hafnium mononitride (P6₃/mmc) (at 5 GPa, started as P63/mmc) was studied in PBEsol, where its cell volume per atom equals 11 A^3/atom. As measured, HfN (Fm-3m) at ambient pressure has a volume of 11.53 Å³/atom (diffraction).

Within SevenNet-l3i5 (machine-learned potential), NiO₂Pt (R3̄m) (remark: not the ground state) is found to have a cell volume per atom of 11 A^3/atom.

tetragonal strontium titanium oxide (I4/mcm) (+1% uniaxial strain along [001]) was studied in LDA, where its cell volume per atom equals 12 A^3/atom. Measurements on unstrained SrTiO3 (I4/mcm) find a volume of 11.84 Å³/atom (diffraction).

GaO₃Sc (P6₃/mmc) (-2% uniaxial strain along [0001]) was studied in PBEsol, where its cell volume per atom equals 11 A^3/atom.

Within PET-OMat-S (machine-learned potential), ordered MgS₀.₈₇₅Se₀.₁₂₅ (P3m1) (-0.5% uniaxial strain along [0001]) is found to have a cell volume per atom of 24 A^3/atom.

CaI2 (Pnnm) was studied in PET-OMAD-S (machine-learned potential), where its cell volume per atom equals 40 A^3/atom.

Within PBEsol, inverse perovskite Ba₃OPb is found to have a cell volume per atom of 32 A^3/atom. Experimentally, it has a volume of 32.54 Å³/atom (diffraction).

Within PBE, NSbTiZn (P3m1) is found to have a cell volume per atom of 18 A^3/atom.

ordered Hg₀.₅Zn₀.₅S (P3m1) was studied in LDA, where its cell volume per atom equals 22 A^3/atom.

CuFe2Co2Ni7 (P-4m2) was studied in PBEsol, where its cell volume per atom equals 11 A^3/atom.

Within r²SCAN, magnesium phosphide (P3̄m1) is found to have a cell volume per atom of 19 A^3/atom. When Mg3P2 (Pn-3m) is measured, the volume is 20.75 Å³/atom (diffraction).

Within PET-OMat-S+D3(BJ) (machine-learned potential), Hf₃P₈Si₃ (C2) is found to have a cell volume per atom of 19 A^3/atom.

As₃Ga₂In₄N₃ (Cm) was studied in PET-MAD-S 1.6 (machine-learned potential), where its cell volume per atom equals 20 A^3/atom.

B2 AuZn (Pm3̄m) was studied in r2SCAN+rVV10, where its cell volume per atom equals 15 A^3/atom. Experimentally, it has a volume of 16.23 Å³/atom (diffraction).

Within CHGNet 0.3.0 (machine-learned potential), Ge₆S₅Se (C2/m) is found to have a cell volume per atom of 21 A^3/atom.

Within MACE-MPA-0 (machine-learned potential), CoPt₂Si₄Ti (Pm) (+1.5% uniaxial strain along [010]) is found to have a cell volume per atom of 15 A^3/atom.

Ag (Im-3m) was studied in LDA, where its cell volume per atom equals 16 A^3/atom. Experiment gives Ag (Fm-3m) a volume of 17.05 Å³/atom (293 K, diffraction).

MgS₃Zn₂ (P3m1) (+1% biaxial strain in the (0001) plane) was studied in PET-OMAD-S+D3(BJ) (machine-learned potential), where its cell volume per atom equals 20 A^3/atom.

antimony tritelluride (R3̄m) was studied in vdW-DF-C09, where its cell volume per atom equals 33 A^3/atom. Experimentally, Sb2Te3 (R-3m) has a volume of 31.97 Å³/atom (302 K, diffraction).

Within MACE-MPA-0 (machine-learned potential), Ni₅Y (P6/mmm) is found to have a cell volume per atom of 14 A^3/atom. In experiments on it, the volume is 13.65 Å³/atom (diffraction).

Within PET-OMat-S (machine-learned potential), CoFeNiPt (Pmmm) (-2.4% biaxial strain in the (010) plane) is found to have a cell volume per atom of 12 A^3/atom.

Within PBE, bcc indium is found to have a cell volume per atom of 28 A^3/atom. Measurements on In (I4/mmm) find a volume of 25.49 Å³/atom (diffraction).

AlAs₃BGa (P3m1) was studied in PET-MAD-S 1.6 (machine-learned potential), where its cell volume per atom equals 20 A^3/atom.

Within r²SCAN, Pb₃Si₂Sn₃ (Pmm2) (at 2 GPa) is found to have a cell volume per atom of 32 A^3/atom.

Within PBE, silicon carbide (P6̄m2) is found to have a cell volume per atom of 9 A^3/atom. Measurements on SiC (R3m) find a volume of 10.33 Å³/atom (diffraction).

Within PBE, spinel germanium(IV) nitride is found to have a cell volume per atom of 10 A^3/atom.

CoFe₄ (R3̄m) (-3.6% biaxial strain in the (0001) plane) was studied in PET-MAD-S 1.6 (machine-learned potential), where its cell volume per atom equals 9 A^3/atom.

FeSeS (Pmn21) (-2.4% biaxial strain in the (100) plane) was studied in PET-OMAD-S (machine-learned potential), where its cell volume per atom equals 14 A^3/atom.

Within MACE-MPA-0 (machine-learned potential), Co₂CuNi (Pmm2) (-3.6% biaxial strain in the (001) plane) is found to have a cell volume per atom of 11 A^3/atom.

Within r²SCAN, GeHf₂O₈Ti (Cm) (-0.5% biaxial strain in the (001) plane) is found to have a cell volume per atom of 13 A^3/atom.

Ge₂HfO₈Zr (I4̄) was studied in PBEsol, where its cell volume per atom equals 10 A^3/atom.

Cl₆Cs₂CuSc (P3̄m1) was studied in SevenNet-l3i5 (machine-learned potential), where its cell volume per atom equals 30 A^3/atom.